DFT results

## wurtzite HgS, -2.4% axial strain in the [11-20] direction
BLYP results
ΔE vs. the undeformed cell: 1.948 meV atom⁻¹
uniaxial stress (tension positive): -0.898 GPa

## Pb2ZrTiO6 (space group Pmm2), -1% biaxial strain in the (100) plane
GGA-PBEsol results
mean atomic volume: 13.4 A^3/atom

## HgZnSe$_2$ (space group P3m1), -2% axial strain in the [0001] direction
GGA-PBEsol results
average transverse strain: 0.654 %

## stishovite (SiO$_2$) (space group P4$_2$/mnm), [110]–[001] shear strain: +2.25%
GGA-PBEsol results
theoretical min. direct gap: 5.306 eV
observed: unstrained SiO2 (P42/mnm): optical gap = 8.75 eV (single crystal, 290 K, optical absorption threshold)

## PdAs2 (space group C2/c)
GGA-PBEsol results
theoretical E$_{gap}$: 0.32 eV

## InGaPAs (space group Pmm2), +1.2% uniaxial strain along [010]
GGA-PBE results
lattice parameter a: 4.111 Å
b lattice parameter: 4.188 Å
unit-cell parameter c: 5.848 Å
density ρ: 4.791 g/cm^3
average nearest-neighbor distance: 2.491 Å
distance from arsenic to the closest atom in its first coordination shell: 2.508 Å

## Ca$_4$Ni$_6$O$_{13}$ (space group Fmm2)
r²SCAN results
highest spin moment of any atom: 1.860 μB

## Pb$_2$BiNbO$_6$ (space group Pmm2)
MACE-MPA-0 (machine-learned potential) results
mean atomic volume: 18.0 A^3/atom

## rhombohedral graphite (C), starting from R-3m structure 2
r2SCAN+rVV10 results
remark: doubtful: it includes the strain energy of another functional's geometry
energy difference ΔE with respect to the P63/mmc phase: 0.29 meV atom⁻¹

## ZrTi$_3$Si$_2$Ge$_2$ (space group Pmmm), under an applied pressure of 12 GPa
GGA-PBE results
mean atomic volume: 14.9 A^3/atom

## HfZr$_2$GeO$_8$ (space group Amm2), under an applied pressure of 4.5 GPa
r²SCAN results
lattice parameter a: 3.560 Å
b lattice parameter: 6.850 Å
unit-cell parameter c: 10.53 Å
density ρ: 7.261 g/cm^3
average nearest-neighbor distance: 1.954 Å
distance from zirconium to the closest atom in its first coordination shell: 1.920 Å

## Ge3Si7 (space group Cm), +4.5% shear strain between [001] and [010]
r²SCAN results
ΔE vs. the undeformed cell: 7.825 meV atom⁻¹
τ: 2.670 GPa